DFT results

r²SCAN predicts that β-Y2NCl3 (space group C2/m) has a calculated band gap Eg of 2.37 eV.

HSE predicts that the (11-20) surface of V6Mo (space group R-3) (11.1 Å film) has a calculated band gap Eg of 0.00 eV.

HSE predicts that PbCd3Se2Te2 (010) (space group #38) (5.0 Å thick) has a calculated band gap Eg of 1.49 eV.

mBEEF gives a thin film exposing the (0001) face of Ca4Pt2Pd (ca. 8 Å thick, in the ordered crystal's own setting, outermost Ca sites occupied by Mg) a calculated band gap Eg of 0.00 eV.

HSEsol gives UCdO4 (010) (space group #65) (3.5 Å thick) a calculated band gap Eg of 3.81 eV.

rVV10 predicts that YInSe3 (space group #160) has a calculated band gap Eg of 0.62 eV.

As measured, bulk PdSe2 (layered pentagonal, Pbca) has a band gap of 0.49 eV (300 K, photoconductor spectral response). HISS predicts that 1T-PdSe2 (11-20) (space group #164) (5.6 Å thick) has a calculated band gap Eg of 0.00 eV.

HSE predicts that Pt2Ni (100) (space group #139) (8.1 Å thick) has a calculated band gap Eg of 0.00 eV.

When bulk As2Se3 (amorphous) is measured, the optical gap is 1.8 eV (bulk glass). HSE06+D3 predicts that a sheet of As2Se3 (space group P-3m1) (3 layers) has a calculated band gap Eg of 1.00 eV.

r²SCAN gives a thin film exposing the (11-20) face of Mg4PtPdGe2 (ca. 9 Å thick, outermost magnesium exchanged for cadmium) a calculated band gap Eg of 0.00 eV.

r²SCAN+D3(BJ) gives Ag2RhBr6 (space group P-31m) a calculated band gap Eg of 0.00 eV.

HISS predicts that TiTaIr2 (space group #123) has a calculated band gap Eg of 0.00 eV.

HSE predicts that LaRhAsO (100) (space group #129) (6.1 Å thick) has a calculated band gap Eg of 0.00 eV.

rVV10 predicts that Hf3ZrTi2Ge3 (space group #38) has a calculated band gap Eg of 0.00 eV.

HSE predicts that Ag4Al3 (100) (space group #71) (4.6 Å thick) has a calculated band gap Eg of 0.00 eV.

r²SCAN gives the (10-10) surface of Ti2Cu3Si (space group P63/mmc) (8.4 Å film) a calculated band gap Eg of 0.00 eV.

HISS gives KTlO2 (11-20) (space group #166) (6.9 Å thick) a calculated band gap Eg of 3.45 eV.

HSE gives Ga5PAs2Sb2 (010) (space group #8) (8.2 Å thick) a calculated band gap Eg of 1.52 eV.

r²SCAN gives the (001) surface of Pt7Ag5 (space group C2/m) (6.9 Å film) a calculated band gap Eg of 0.00 eV.

r²SCAN+SOC gives KMoPO5Cl (space group #129) a calculated band gap Eg of 1.08 eV.

HISS gives TiRhCoZn (110) (space group #216) (4.2 Å thick) a calculated band gap Eg of 0.00 eV.

BEEF-vdW predicts that Rb2In2As2O (space group C2/m) has a calculated band gap Eg of 0.89 eV.

B1WC predicts that Cu2MgZnP4O14 (space group #5) has a calculated band gap Eg of 2.79 eV.

GGA-PBEsol predicts that AgCdAlTe3 (space group #8) has a calculated band gap Eg of 0.46 eV.